Computed values

Crystal	Space group	Case	Method	Remark	Result	experimental value
rhombohedral NaLi2BiBr6	R3	-	DD-RSH-CAM	-	calculated max. energy gap near E_F 5.288 eV; calculated HOMO-LUMO energy gap ΔE_HL 5.288 eV	-
K2MnSe2	Ibam	-	HISS	not the ground state	calculated max. energy gap near E_F 3.037 eV; calculated HOMO-LUMO energy gap ΔE_HL 3.037 eV; largest atomic spin magnetic moment 4.564 μ_B	-
monoclinic Sn2Ge3STe4	Cm	Ga substituting for Ge (GaGe) (6-fold site), 1 in 9	HSE06	-	calculated max. energy gap near E_F 0.594 eV; calculated HOMO-LUMO energy gap ΔE_HL 0.000 eV	-
rhombohedral Mg3CdZn2S6	R3m	Cl substituting for S (ClS) (site 5 of 6), 1 in 18	AK13	-	calculated max. energy gap near E_F 3.390 eV; calculated HOMO-LUMO energy gap ΔE_HL 0.000 eV	-
chalcopyrite ZnSnP2	I-42d	Mo substituting for Sn, 1 in 10	r2SCAN	-	calculated max. energy gap near E_F 0.821 eV; calculated HOMO-LUMO energy gap ΔE_HL 0.821 eV	undoped ZnSnP2 (I-42d): band gap 1.66 eV
Al6NP4As	Pm	-	HSE06	-	calculated max. energy gap near E_F 0.910 eV; calculated HOMO-LUMO energy gap ΔE_HL 0.910 eV	-
tetragonal Cu2CdGeSe4	-	Ti substituting for Ge (TiGe), 1 in 4	HSE06	-	calculated max. energy gap near E_F 1.276 eV; calculated HOMO-LUMO energy gap ΔE_HL 1.276 eV	undoped Cu2CdGeSe4 (α, stannite type, I-42m): band gap 1.29 eV
rhombohedral MgCdZn5O7	R3m	-	HSE06	-	calculated max. energy gap near E_F 1.996 eV; calculated HOMO-LUMO energy gap ΔE_HL 1.996 eV	-
Ba2BiSbO6	C2/m	Hf substituting for Bi, 1 in 4	r2SCAN	-	calculated max. energy gap near E_F 2.265 eV; calculated HOMO-LUMO energy gap ΔE_HL 0.000 eV	-
Hg3ZrSe2Br6	P21/c	-	LDA	-	calculated max. energy gap near E_F 1.946 eV; calculated HOMO-LUMO energy gap ΔE_HL 1.946 eV	-
Pb5SnS4Se2	Pm	neutral Pb vacancy (site 1 of 5), 24-atom cell	vdW-DF3-opt2	-	calculated max. energy gap near E_F 0.304 eV; calculated HOMO-LUMO energy gap ΔE_HL 0.000 eV	-
orthorhombic BaSi2	-	Cu substituting for Si (CuSi) (site 2 of 3), 1 in 16	HSE06	doubtful: a missing or small moment may come from starting with too little spin, or none	calculated max. energy gap near E_F 0.419 eV; calculated HOMO-LUMO energy gap ΔE_HL 0.000 eV; net spin magnetisation per cell 0.000 μ_B; largest atomic spin magnetic moment 0.000 μ_B	undoped BaSi2 (Pnma): band gap 1.3 eV
rhombohedral Mn2HfSnO6	R3	In substituting for Mn (InMn) (6-fold site), 1 in 8	HSE06	doubtful: the moment doesn't fit the electron count, so bands are partly filled on this k-mesh	calculated max. energy gap near E_F 2.725 eV; calculated HOMO-LUMO energy gap ΔE_HL 0.000 eV; net spin magnetisation per cell 4.25 μ_B; largest atomic spin magnetic moment 4.561 μ_B	-
monoclinic ScAl4N5	Cm	Si substituting for N (SiN) (site 4 of 5), 1 in 15	DD-r2SCANH	doubtful	calculated max. energy gap near E_F 1.984 eV	Al0.8Sc0.2N (alloy, P63mc): band gap 5.0 eV (film, absorption edge from spectroscopic ellipsometry)
orthorhombic SrAl2S4	Cccm	Sn substituting for Al (SnAl), 1 in 12	r2SCAN+D3(BJ)	-	calculated max. energy gap near E_F 1.976 eV; calculated HOMO-LUMO energy gap ΔE_HL 0.474 eV	-
wurtzite-stannite MgCu2SiS4	-	-	DD-PBE0	-	calculated max. energy gap near E_F 2.983 eV; calculated HOMO-LUMO energy gap ΔE_HL 2.983 eV	band gap 3.2 eV (powder, UV/Vis/NIR diffuse reflectance)
CaF2	Pnma	Pb substituting for Ca, 1 in 8	DSH	-	calculated max. energy gap near E_F 9.813 eV; calculated HOMO-LUMO energy gap ΔE_HL 9.813 eV	undoped CaF2 (Fm-3m): band gap 12.0 eV
rhombohedral Ni2InTaO6	R3	S substituting for O (SO) (site 1 of 2), 1 in 24	DD-r2SCANH	-	calculated max. energy gap near E_F 3.769 eV; calculated HOMO-LUMO energy gap ΔE_HL 3.769 eV; net spin magnetisation per cell 0.000 μ_B; largest atomic spin magnetic moment 1.731 μ_B	-
monoclinic PbCdS2	Cm	Bi substituting for Pb (BiPb) (site 2 of 3), 8.33% Bi	HSE06	-	calculated max. energy gap near E_F 1.694 eV; calculated HOMO-LUMO energy gap ΔE_HL 0.000 eV	-
monoclinic Cd2Hg8S5Se5	Cm	In substituting for Hg (InHg) (site 8 of 8), 1 in 16	HSE06	-	calculated max. energy gap near E_F 0.273 eV; calculated HOMO-LUMO energy gap ΔE_HL 0.000 eV	-
monoclinic SrP2	P2_1/c	Pb substituting for P (PbP) (site 1 of 3), 1 in 24	HSE06	-	calculated max. energy gap near E_F 0.821 eV; calculated HOMO-LUMO energy gap ΔE_HL 0.000 eV	undoped SrP2 (P21/c): band gap 1.3 eV (UV-vis spectroscopy)
Sr3NBi	Pm-3m	P substituting for N, 1 in 7	r2SCAN+D3(BJ)-ATM	-	calculated max. energy gap near E_F 0.622 eV; calculated HOMO-LUMO energy gap ΔE_HL 0.622 eV	undoped Sr3NBi (Pm-3m): band gap 0.89 eV (powder, diffuse reflectance)
monoclinic NaInGe2O6	C2/c	neutral Na-on-In antisite defect (NaIn), 40-atom cell	HSE06	-	calculated max. energy gap near E_F 2.477 eV; calculated HOMO-LUMO energy gap ΔE_HL 1.843 eV; net spin magnetisation per cell 2 μ_B; largest atomic spin magnetic moment 0.784 μ_B	-
monoclinic Cs3KAg2Sb2	Pm	-	LDA	-	calculated max. energy gap near E_F 0.949 eV; calculated HOMO-LUMO energy gap ΔE_HL 0.949 eV	-
AgGaSe2	P-4m2	-	mBJ	-	calculated max. energy gap near E_F 1.034 eV; calculated HOMO-LUMO energy gap ΔE_HL 1.034 eV	AgGaSe2 (I-42d): band gap 1.83 eV (polycrystal, 10 K, photoluminescence)
Cd5B3O9F	Cm	-	LDA	-	calculated max. energy gap near E_F 1.581 eV; calculated HOMO-LUMO energy gap ΔE_HL 1.581 eV	-
2H-MoSe2	-	-	HLE17	-	calculated max. energy gap near E_F 1.046 eV; calculated HOMO-LUMO energy gap ΔE_HL 1.046 eV	band gap 1.1 eV (layer-type)
monoclinic W5S7Se3	Cm	Te substituting for Se (TeSe) (site 3 of 3), 1 in 9	LDA	-	calculated max. energy gap near E_F 0.932 eV; calculated HOMO-LUMO energy gap ΔE_HL 0.932 eV	WS1.4Se0.6 (alloy, P63/mmc): optical gap 1.81 eV (1 layer, micro-photoluminescence peak)
monoclinic Sc2In3GaN6	C2/m	neutral In-on-Sc antisite defect (InSc), 36-atom cell	vdW-DF2	doubtful: the cells may differ in a second way, such as a distortion that only some of them made, so their differences needn't come from the stated change	calculated max. energy gap near E_F 0.448 eV; calculated HOMO-LUMO energy gap ΔE_HL 0.448 eV	-
rhombohedral Mn2Cr3AlS8	R-3m	neutral missing Mn atom (VMn), 28-atom cell	HSE06	doubtful: the moment doesn't fit the electron count, so bands are partly filled on this k-mesh	calculated max. energy gap near E_F 1.655 eV; calculated HOMO-LUMO energy gap ΔE_HL 0.000 eV; net spin magnetisation per cell 2.501 μ_B; largest atomic spin magnetic moment 4.392 μ_B	-
monoclinic Mn2GeBr6	C2/m	-	HSE06	-	calculated max. energy gap near E_F 3.717 eV; calculated HOMO-LUMO energy gap ΔE_HL 3.717 eV; largest atomic spin magnetic moment 4.563 μ_B	-
TiV2MoO6	R3	-	WC	doubtful	calculated max. energy gap near E_F 0.210 eV; calculated HOMO-LUMO energy gap ΔE_HL 0.000 eV	-